Simulation summary

Task: estimate the DFT (LDA) result for monoclinic ordered In0.5Al1.5O3 (Cm).
Answer: reciprocal of the direction-averaged inverse hole effective mass 2.183 m0

Task: estimate the PW91 result for tetragonal EuNaInHg (P4/nmm).
Answer: net magnetic moment μ 1.78 μ_B/atom

Q: What does DFT-PBE give for tetragonal IrAl2 (P4/mmm)?
A: The density of states within about 0.2 eV of the Fermi energy is 0.329 states/eV per atom and the ⟨vF⟩ is 8.354 10⁵ m/s.

Q: What does DFT-PBE give for Ba3ZrSn2O9 (Cmmm) (-1.5% biaxial strain in the (001) plane)?
A: The conduction-band effective mass is 0.30 m0.

Task: estimate the SevenNet-l3i5 (machine-learned potential) result for tetragonal WGeV (I4mm).
Answer: average volume per atom 14.6 Å³ per atom

Task: estimate the rVV10 result for monoclinic ordered Bi2S1.5Te1.5 (C2/m).
Answer: formation energy -0.31 eV atom⁻¹

Task: estimate the DFT-PBE result for Sc2GeSiO7 (Cm) (at 4 GPa).
Answer: softest optical mode frequency at q = 0 (negative if unstable) 104.4 cm^-1, ⟨ε∞⟩ 3.696 and polarization-averaged long-wavelength refractive index 1.923

Task: estimate the PBE+D3(BJ) result for hexagonal Hg2AsF (P-6m2) ((0001) in-plane biaxial strain of +1.5%, no out-of-plane cell relaxation).
Answer: density of states within about 0.2 eV of the Fermi energy 0.282 states/eV per atom and ⟨vF⟩ 5.714 10⁵ m/s

Q: What does DFT-r2SCAN give for Y3GeN3O2 (Fmm2) (+1.5% biaxial strain in the (001) plane, other dimensions held)?
A: The nearest-neighbor distance averaged over all atoms is 2.061 angstrom, the shortest Y–neighbor distance in the first coordination shell is 2.234 angstrom and the longest Y bond length in the first coordination shell is 2.816 angstrom.

Q: What does HSE06@PBE give for PbZnO2 (P4mm) (-1.2% uniaxial strain along [110])?
A: The calculated band gap is 2.82 eV.

Task: estimate the PBE+U result for monoclinic Sb2Ni4O9 (P21).
Answer: net magnetic moment μ 0.02 μ_B/atom

Q: What does DFT-PBE give for trigonal SnZnO2 (P3m1)?
A: The formation energy is -1.13 eV atom⁻¹.

Task: estimate the DFT-r2SCAN result for monoclinic Cd2Zn4S3Te3 (Cm) (ε_biax = +2% in the (001) plane).
Answer: calculated Eg (direct) 1.051 eV

Q: What does MACE-MPA-0 (machine-learned potential) give for cubic InN (F-43m)?
A: The average volume per atom is 16.2 Å³ per atom.
When InN (P63mc) is measured, the volume is 15.39 Å³/atom (diffraction).

Q: What does MACE-MPA-0 (machine-learned potential) give for cubic SrCaScGeO6 (F-43m) (remark: without LO-TO splitting)?
A: The highest phonon wavenumber at q = 0 (without LO–TO splitting) is 742 cm^-1.

Task: estimate the DFT-PBE result for tetragonal VZn2Al (P4/mmm) (ε_biax = -2% in the (100) plane).
Answer: average volume per atom 13.8 Å³ per atom